Calculated properties

LuScNi2Sb2 in R3m, neutral Sc-on-Lu antisite, 24-atom cell, from the pure elements by PBEsol => formation energy -0.12 eV
body-centered cubic gold(110) surface, 4.6-Å-thick slab by PW91 (remark: doubtful: it includes the strain energy of another functional's geometry) => surface formation energy 0.68 J/m^2; vs experimental value: Au (Fm-3m): mean surface energy 1.41 J/m² (near melting point)
RhNiAl2 in P4/mmm, (110) surface, 4.1 Å film by r2SCAN => average nearest-neighbor distance 2.471 Å, film thickness (nucleus to nucleus) 2.139 Å, separation of the closest pair of atoms 2.447 Å
GaInN2 in R-3m by HSE06 => calculated E_g^dir 1.869 eV; vs experimental value: In0.5Ga0.5N (alloy, wurtzite, P63mc): band gap 1.75 eV (film, 295 K, optical absorption)
hexagonal-diamond germanium(10-10) surface in No. 194, H-passivated thin film, t = 6.9 Å by PET-OMat-S+D3(BJ) (machine-learned potential) => surface energy γ relative to the bulk crystal and gas-phase H2 0.386 J/m^2
zinc-blende GaSb in F-43m, (110) surface, 8.8 Å film by LDA (remark: doubtful: it includes the strain energy of another functional's geometry) => surface formation energy 0.65 J/m^2
BaS2Sn(010) surface in No. 14, 12.5-Å-thick slab by PBE => calculated E_g^dir 1.874 eV; vs experimental value: bulk BaS2Sn (monoclinic, P21/c): band gap 2.4 eV
AgNi(11-20) surface in No. 187, 8.1-Å-thick slab by r2SCAN => surface formation energy 1.09 J/m^2
BrIK2(110) surface in No. 123, 8.9-Å-thick slab by WC => electron affinity (EA) 1.40 eV
Pt2GeSi in P21/m by PBE => separation of the closest pair of atoms 2.417 Å
B4GaLu in No. 65 by vdW-DF-C09 (remark: doubtful: it includes the strain energy of another functional's geometry) => formation energy per atom -0.36 eV/atom
CoPtSi4 in No. 166, gallium dopant on a platinum site (Ga(Pt)), x_Ga = 25% by r2SCAN+rVV10 => density of states N(E) averaged over approximately E_F ± 0.4 eV 0.250 states/eV per atom
Ga4SSeTe2 in No. 156, mercury dopant on a gallium site (Hg(Ga)) (site 3 of 4), x_Hg = 6.25% by PBE+D3(BJ) (remark: doubtful: the moment doesn't fit the electron count, so bands are partly filled on this k-mesh) => M_tot per cell 0.551 μB, largest local spin magnetic moment μ_spin 0.029 μB
HfMoN2(11-20) surface in No. 187, 4.5-Å-thick slab by PBE => surface formation energy 1.48 J/m^2
Ni in Fm-3m, (001) surface, 5.2 Å film by PW91 (remark: doubtful: it includes the strain energy of another functional's geometry) => surface formation energy 2.22 J/m^2; vs experimental value: Ni (Fm-3m): mean surface energy 2.3 J/m²
ε-hafnium(II) hydride in No. 139, neutral nitrogen in an interstitial position (N(i)), 24-site supercell by r2SCAN => largest atomic shift in the host crystal 0.156 Å